Compound, Space group, System, measured, Theory, Remark, Result
NaLa12Ag3Ge4S28, P3, -, -, r2SCANh, -, magnetic moment 0.0 μ_B/atom
tetragonal Cu2GaBO4, I-4, -, -, HSEsol, -, cell volume per atom 10 Å^3/atom
rhombohedral Sc2AsSe, R-3m, -, -, DFT-r2SCAN, -, elongation of the equilibrium morphology 1.01; flatness of the equilibrium crystal shape 1; fraction of the Wulff shape covered by the predominant {hkl} family 100 %; area-weighted mean surface energy from the Wulff construction 0.635 J/m^2; nanoparticle formation energy (size 5 nm) -1.640 eV/atom; sphericity of the equilibrium crystal shape 0.81
rhombohedral BiGeTe3, R-3, -, -, DFT-r2SCAN, -, density ρ 6.19 g/cc; formation energy with respect to competing phases -38 meV/atom; E_coh 2.79 eV/atom
Ti3P-type Ta3Si, -, copper interstitial (Cu_i), -, DFT-r2SCAN, -, binding energy of an extra copper atom to the host lattice -3.25 eV; ΔV on adding one Cu atom 14.6 Å^3; change in total cell magnetisation on addition of one copper atom 0.00 μ_B
monoclinic Mn2VO5 (10-1) surface, C2/c, -, -, r2SCAN+rVV10, -, surface formation energy 1.0 J/m^2
hexagonal Er3NiAl3Ge2, P-62m, -, -, DFT-r2SCAN, -, net transport spin polarization along the majority-spin direction 0.00 %; lowest intraband plasma frequency over all polarization directions 2.85 eV; max. eigenvalue of the ω_p tensor 3.38 eV; product of bulk resistivity and electron mean free path 23.1 10⁻¹⁶ Ω m²; resistivity–mean free path product along the most favorable axis 20.4 10⁻¹⁶ Ω m²; (ρλ)_max (worst axis) 31.4 10⁻¹⁶ Ω m²
orthorhombic ThOs2SiC (112) surface, Cmcm, -, -, r2SCAN+rVV10, -, work function 4.0 eV
tetragonal SrCaS2, P4/mmm, -, -, DFT-r2SCAN, -, magnetic moment 0.0 μ_B/atom
tetragonal Sc2FeRh5B2 (311) surface, P4/mbm, slab: large, -, RPBE, -, E_ad of H using RPBE -0.70 eV; E_ad of S using RPBE -2.39 eV; ΔE_H* − ΔE_S* (RPBE) 1.69 eV
holmium aluminum garnet (Ho3Al5O12), -, -, density 6.3 g/cm³ (garnet), DFT-HSE06, -, density ρ 6.38 g/cc; formation energy with respect to competing phases -24 meV/atom
orthorhombic Ir11Zn6B5, Pmm2, -, -, DFT-r2SCAN, -, magnetic moment 0.0 μ_B/atom
ZnAl2Se4, I-4, -, volume 23.58 Å³/atom (diffraction), r2SCAN+rVV10, -, cell volume per atom 24 Å^3/atom
orthorhombic NaTaWO6, Imma, -, -, r2SCAN+rVV10, -, calculated E_g^dir 3.50 eV
Li, Im-3m, -, -, DFT-r2SCAN, -, E_f 0.0 eV/atom
orthorhombic Na3Ca2TaO6, Fddd, -, -, DFT-HSE06, -, calculated bandgap energy 6.0 eV
triclinic K2SnO2, P-1, -, -, DFT-HSE06, -, calculated E_g^dir 2.22 eV
Co3OsO8, Immm, -, -, DFT-r2SCAN, the magnetic order is undecided, magnetic moment 0.1 μ_B/atom
rhombohedral Ti2AsTe2, R-3m, -, -, r2SCAN+rVV10, -, modulus of rigidity (G) 28 GPa; E 69 GPa
rhombohedral Fe8Ni, R-3, -, -, DFT-r2SCAN, -, compression modulus 186 GPa
orthorhombic HfGa (100) surface, Pbcm, -, -, RPBE, -, ΔE_ads of undissociated CO2 at the RPBE level -1.23 eV
orthorhombic Sn24O47, Amm2, NSP calculation, -, DFT-HSE06, -, density ρ 6.91 g/cc
α-Ga4GeO8, C2/m, cobalt-for-germanium substitution (Co_Ge), -, "the study of a defect (r2SCAN, against HSE06's band edges)", -, "formation energy of the defect with the Fermi level at mid-gap, under growth conditions that favour it 1.05 eV"
cubic ErCrF6, Fm-3m, -, -, r2SCAN+U, -, cell volume per atom 17 Å^3/atom